Simulation summary

Within HSE06 hybrid DFT, RbThF5 (Pbcm) is found to have a calculated band-gap energy of 8.84 eV.

Within r2SCAN meta-GGA, Na₂Sr₆Ir (Fm-3m) is found to have a calculated band-gap energy of 0.00 eV.

AgNb₃O₈ (Ibam) was studied in HSE06 hybrid DFT, where its calculated band-gap energy equals 3.04 eV.

When Ti2O3 (corundum, R-3c) is measured, the band gap is 0.2 eV (optical conductivity). Th2S3-type Ti₂O₃ was studied in DD-RSH-CAM, where its calculated band-gap energy equals 0.66 eV.